Calculated properties

Q: What does rVV10 give for As2Se3S in Cm (on the lattice of Sb2Se3S)?
A: The theoretical electronic band gap is 0.40 eV.

Q: What does DFT-PBEsol give for HgMgTe5Zn3 in Imm2?
A: The theoretical electronic band gap is 0.79 eV.

Task: estimate the evGW0@PBEsol result for Pt2Se6Zr in C2/m.
Answer: theoretical electronic band gap 1.11 eV

When MgO (Fm-3m) is measured, the band gap is 7.83 eV.
Task: estimate the DFT-HSE06 result for B4 magnesium oxide.
Answer: theoretical electronic band gap 5.00 eV

Q: What does DFT-PBEsol give for AlFeRh2 in P4/mmm?
A: The theoretical electronic band gap is 0.00 eV.

Experiment gives SiO2 (phase not stated) a band gap of 8.8 eV (approximate value).
Q: What does vdW-DF-cx give for alpha-cristobalite silica in P41212?
A: The theoretical electronic band gap is 5.71 eV.

Experimentally, unstrained TlPbI3 (Cmcm) has a band gap of 2.23 eV (powder, 295 K, diffuse reflectance).
Task: estimate the LAK result for TlPbI3 (thallium lead iodide) in Cmcm (+3.6% biaxial strain in the (001) plane).
Answer: theoretical electronic band gap 2.52 eV

Q: What does PBE0 give for Li2YScS4 in P2/m (on the lattice of Li2YScSe4)?
A: The theoretical electronic band gap is 3.71 eV.

Task: estimate the DFT-PBEsol result for OSe3Te in P1 (+3% biaxial strain in the (001) plane).
Answer: theoretical electronic band gap 1.07 eV

Task: estimate the SCAN+rVV10 result for AgAlCd2Se4 in Pmm2.
Answer: theoretical electronic band gap 0.00 eV

Q: What does DFT-HSE06 give for Al5P2BiSb2 in R3m?
A: The theoretical electronic band gap is 0.63 eV.

Task: estimate the WC result for Cr2GaTa in P4/mmm.
Answer: theoretical electronic band gap 0.00 eV

Q: What does LDA+SOC give for TaAg in P4/mmm?
A: The theoretical electronic band gap is 0.00 eV.

Task: estimate the HSE03 result for InNZr3 in Pm-3m (-3% uniaxial strain along [001], other dimensions held).
Answer: theoretical electronic band gap 0.00 eV

Task: estimate the DFT-PBEsol result for C2GaMn4Zn in P-6m2.
Answer: theoretical electronic band gap 0.00 eV

Q: What does PBEsol+DMFT give for CoCu7 in P2/m?
A: The theoretical electronic band gap is 0.00 eV.